| formula | space group | system | experiment | functional | remark | result |
|---|---|---|---|---|---|---|
| ZrTe | P4/nmm | +2.4% biaxial strain in the (001) plane | - | r2SCAN+D3(BJ) | - | cell parameter a 3.867 Å; mass density 7.066 g/cm^3; mean distance to the closest neighbouring atom 2.969 Å; minimum distance from Zr to its nearest neighbors 2.969 Å; maximum first-shell Zr–neighbour separation r_max 3.302 Å; lattice strain perpendicular to the (001) planes -2.344 % |
| LiCd2AlSe4 | I-4 | - | - | r²SCAN | - | cell parameter a 5.892 Å; unit-cell parameter c 11.84 Å; mass density 4.641 g/cm^3; mean distance to the closest neighbouring atom 2.480 Å; minimum distance from Se to its nearest neighbors 2.400 Å; maximum first-shell Se–neighbour separation r_max 2.668 Å |
| MgCa2O3 | Immm | at a pressure of 4.5 GPa | - | r²SCAN | - | cell parameter a 3.201 Å; length of lattice vector b 4.621 Å; unit-cell parameter c 9.692 Å; mass density 3.532 g/cm^3; mean distance to the closest neighbouring atom 2.220 Å; minimum distance from O to its nearest neighbors 2.169 Å |
| ZnCuBa2 | R3m | at a pressure of 4.5 GPa | - | r²SCAN | - | cell parameter a 4.479 Å; unit-cell parameter c 19.16 Å; mass density 6.038 g/cm^3; mean distance to the closest neighbouring atom 2.898 Å; minimum distance from Zn to its nearest neighbors 2.586 Å; maximum first-shell Zn–neighbour separation r_max 2.586 Å |
| PbHf3O8 | Immm | biaxially strained by -2% in the (001) plane | - | r²SCAN | - | cell parameter a 6.400 Å; length of lattice vector b 6.736 Å; unit-cell parameter c 6.970 Å; mass density 9.624 g/cm^3; mean distance to the closest neighbouring atom 2.068 Å; minimum distance from Hf to its nearest neighbors 2.056 Å |
| BiSnAg | F-43m | - | - | r²SCAN | - | cell parameter a 6.904 Å; mass density 8.792 g/cm^3; mean distance to the closest neighbouring atom 2.989 Å |
| MgGe2O5 | Cmcm | - | - | r²SCAN | - | cell parameter a 3.602 Å; length of lattice vector b 9.674 Å; unit-cell parameter c 9.706 Å; mass density 4.900 g/cm^3; mean distance to the closest neighbouring atom 1.858 Å; Ge–neighbour distance averaged over the 6 closest atoms 1.919 Å |
| In2Ga2STe3 | P3m1 | -3% biaxial strain in the (0001) plane | - | r2SCAN+D3(BJ) | - | cell parameter a 3.962 Å; unit-cell parameter c 17.31 Å; mass density 5.530 g/cm^3; mean distance to the closest neighbouring atom 2.592 Å; minimum distance from Ga to its nearest neighbors 2.419 Å; maximum first-shell Ga–neighbour separation r_max 2.634 Å |
| Mo6Ta | R-3m | - | - | r²SCAN | - | cell parameter a 4.483 Å; unit-cell parameter c 19.21 Å; mass density 11.28 g/cm^3; mean distance to the closest neighbouring atom 2.714 Å; minimum distance from Ta to its nearest neighbors 2.754 Å; maximum first-shell Ta–neighbour separation r_max 2.768 Å |
| SnBi4S7 | P-3m1 | +2.4% uniaxial strain along [11-20] | - | r2SCAN+rVV10 | - | cell parameter a 4.031 Å; unit-cell parameter c 21.86 Å; mass density 6.271 g/cm^3; mean distance to the closest neighbouring atom 2.778 Å; minimum distance from S to its nearest neighbors 2.714 Å; maximum first-shell S–neighbour separation r_max 3.000 Å |
| PtN2 | Pa-3 | - | a = 4.804 Å (synchrotron X-ray diffraction) | r²SCAN | - | cell parameter a 4.821 Å; mass density 13.23 g/cm^3; mean distance to the closest neighbouring atom 1.639 Å; minimum distance from N to its nearest neighbors 1.417 Å; maximum first-shell N–neighbour separation r_max 1.417 Å |
| BeCdSSe | Pmn21 | biaxially strained by +0.8% in the (001) plane | - | r²SCAN | - | cell parameter a 3.883 Å; length of lattice vector b 6.914 Å; unit-cell parameter c 6.284 Å; mass density 4.576 g/cm^3; mean distance to the closest neighbouring atom 2.245 Å; minimum distance from Be to its nearest neighbors 2.081 Å |
| cubic Rb2TeBr6 | - | - | a = 10.713 Å (X-ray diffraction) | HSE | - | cell parameter a 11.00 Å; mass density 3.882 g/cm^3; mean distance to the closest neighbouring atom 2.963 Å |
| 1T-SnSe2 | P-3m1 | at a pressure of 4 GPa | SnSe2 (P-3m1) at ambient pressure: a = 3.81, c = 6.14 Å (single crystal); SnSe2 (trigonal, P-3m1) at ambient pressure: density = 6.01 g/cm³ | r2SCAN+D3(BJ) | - | cell parameter a 3.769 Å; unit-cell parameter c 5.806 Å; mass density 6.433 g/cm^3; mean distance to the closest neighbouring atom 2.683 Å; minimum distance from Se to its nearest neighbors 2.683 Å; maximum first-shell Se–neighbour separation r_max 2.683 Å |
| Gd2Si2O7 | C2/m | biaxially strained by +0.75% in the (100) plane | unstrained Gd2Si2O7 (Pna21): density = 5.46 g/cm³ (X-ray density) | GGA-PBEsol | - | cell parameter a 6.911 Å; length of lattice vector b 9.152 Å; unit-cell parameter c 4.785 Å; mass density 5.413 g/cm^3; mean distance to the closest neighbouring atom 1.755 Å; minimum distance from O to its nearest neighbors 1.634 Å |
| Al3PAs2 | Imm2 | biaxially strained by -3% in the (001) plane | - | r²SCAN | - | cell parameter a 3.848 Å; length of lattice vector b 11.54 Å; unit-cell parameter c 5.761 Å; mass density 3.399 g/cm^3; mean distance to the closest neighbouring atom 2.377 Å; minimum distance from P to its nearest neighbors 2.350 Å |
| SrO2 | Immm | - | SrO2 (tetragonal, I4/mmm): density = 4.78 g/cm³ (298 K) | HSE | - | cell parameter a 4.209 Å; length of lattice vector b 4.450 Å; unit-cell parameter c 4.907 Å; mass density 4.323 g/cm^3; mean distance to the closest neighbouring atom 1.841 Å; minimum distance from Sr to its nearest neighbors 2.563 Å |
| Al3B2As5 | Imm2 | - | - | HSE | - | cell parameter a 3.714 Å; length of lattice vector b 18.69 Å; unit-cell parameter c 5.437 Å; mass density 4.199 g/cm^3; mean distance to the closest neighbouring atom 2.208 Å |
| LuNaS2 | R-3m | biaxially strained by -3% in the (0001) plane | unstrained LuNaS2 (R-3m): a = 3.891 Å (X-ray diffraction) | r²SCAN | - | cell parameter a 3.769 Å; unit-cell parameter c 20.20 Å; mass density 5.254 g/cm^3; mean distance to the closest neighbouring atom 2.706 Å; minimum distance from S to its nearest neighbors 2.657 Å; maximum first-shell S–neighbour separation r_max 2.851 Å |
| HfZrO4 | I-4m2 | at 5 GPa | - | r²SCAN | - | cell parameter a 3.972 Å; unit-cell parameter c 10.46 Å; mass density 6.716 g/cm^3; mean distance to the closest neighbouring atom 2.046 Å; minimum distance from Hf to its nearest neighbors 2.041 Å; maximum first-shell Hf–neighbour separation r_max 2.101 Å |
| herzenbergite (SnS) | - | biaxially strained by -2.4% in the (010) plane | SnS (Pnma): a = 11.188, b = 3.977, c = 4.318 Å (295 K, powder XRD, on the paper's own axes); unstrained SnS (orthorhombic, Pnma): density = 5.08 g/cm³ | r²SCAN | - | cell parameter a 11.07 Å; length of lattice vector b 4.010 Å; unit-cell parameter c 4.445 Å; mass density 5.073 g/cm^3; mean distance to the closest neighbouring atom 2.629 Å; minimum distance from S to its nearest neighbors 2.629 Å |
| MoSnS3Te | P3m1 | at a pressure of 4 GPa | - | r2SCAN+D3(BJ) | doubtful | cell parameter a 3.281 Å; unit-cell parameter c 13.12 Å |
| Zn2SiO4 | Pbam | - | Zn2SiO4 (willemite, R-3): density = 4 g/cm³ (specific gravity of mineral) | r²SCAN | - | cell parameter a 4.926 Å; length of lattice vector b 9.319 Å; unit-cell parameter c 2.773 Å; mass density 5.813 g/cm^3; mean distance to the closest neighbouring atom 1.850 Å |
| GaRuSr2 | R3m | at a pressure of 1.5 GPa | - | r²SCAN | - | cell parameter a 4.239 Å; unit-cell parameter c 24.10 Å; mass density 4.597 g/cm^3; mean distance to the closest neighbouring atom 2.836 Å; minimum distance from Ru to its nearest neighbors 2.447 Å; maximum first-shell Ru–neighbour separation r_max 2.447 Å |